DFT results

Crystal & Symmetry & Case & Functional & Result & experiment \\
\hline
Ti2NbBr6 & P-1 & - & r2SCAN+rVV10 & E_f -1.21 eV per atom & - \\
monoclinic MgO5V4 & C2/m & - & r²SCAN & D_calc 5.27 g/cc; E_coh per atom 5.82 eV per atom & - \\
cubic AgCl6Cs2Y & Fm-3m & - & r2SCAN+rVV10 & volume per atom 30.0 Å3/atom & - \\
monoclinic B2NpO6 & C2 & - & r2SCAN+rVV10 & volume per atom 12.4 Å3/atom & - \\
HfFe3B2 & P6/mmm & - & GGA-PBE & largest site-resolved magnetic moment 0.98 Bohr magnetons; saturation magnetisation μ_0M_s 0.50 T; abs(P(E_F)) 53 %; energetic preference for ferromagnetism over the lowest-lying alternative ordering 11 meV per magnetic atom & - \\
cubic Au4CsRb3 & Pm-3m & - & GGA-PBE & net spin moment 0.00 μB per atom & - \\
KNb(AsO4)2 & C2/c & - & r2SCAN+rVV10 & shear modulus G 23 GPa; Young's modulus E 54 GPa & - \\
tetragonal LiO2Y & - & - & r2SCAN+U & volume per atom 12.8 Å3/atom & LiO2Y (P21/c): volume 12.87 Å³/atom (diffraction) \\
tetragonal GdO4Pa & P4/mmm & - & GGA-PBE & volume per atom 13.3 Å3/atom & - \\
triclinic Re2SSe3 & P-1 & - & r2SCAN+rVV10 & volume per atom 20.4 Å3/atom & - \\
hexagonal zirconium monobromide & P-6m2 & - & GGA-PBE & D_calc 5.04 g/cc; decomposition energy (negative if stable) 333 meV atom⁻¹; E_coh per atom 4.47 eV per atom; electronic density of states at the Fermi level N(E_F) 0.55 per eV per atom & - \\
rhombohedral HLi3MoO5 & R3m & - & r2SCAN+rVV10 & net spin moment 0.00 μB per atom & - \\
YCu2As2 & Pnma & - & r²SCAN & net spin moment 0.00 μB per atom & - \\
KAs4O6I & P6/mmm & - & GGA-PBE & computed lowest direct bandgap 2.87 eV & - \\
monoclinic ILu3S4 & Cc & - & GGA-PBE & net spin moment 0.00 μB per atom & - \\
triclinic Ba9H4Hf7O25 & P1 & - & HSE & volume per atom 14.1 Å3/atom & - \\
orthorhombic BSi2Ta5 & Fmmm & - & GGA-PBE & net spin moment 0.00 μB per atom & - \\
cubic CdHg3 & Fm-3m & - & r²SCAN & volume per atom 25.0 Å3/atom & - \\
cubic magnesium hexafluorozirconate & - & - & r2SCAN0 & net spin moment 0.00 μB per atom & - \\
cubic FeGaOsRu & F-43m & - & r²SCAN & D_calc 13.03 g/cc; E_coh per atom 5.57 eV per atom; electronic density of states at the Fermi level N(E_F) 0.662 per eV per atom & - \\
tetragonal potassium tetrafluoroiodate & I4/mcm & - & r2SCAN+rVV10 & net spin moment 0.00 μB per atom & - \\
tetragonal strontium nickel molybdate & - & transition: Néel & r2SCAN+U fit to orders & Curie-Weiss temperature from energy mapping -75 K & - \\
tetragonal H2HgNa2O2 & I4/mmm & - & r2SCAN+rVV10 & net spin moment 0.00 μB per atom & - \\
orthorhombic Bi2S11 & Pmn21 & - & r²SCAN & net spin moment 0.00 μB per atom & - \\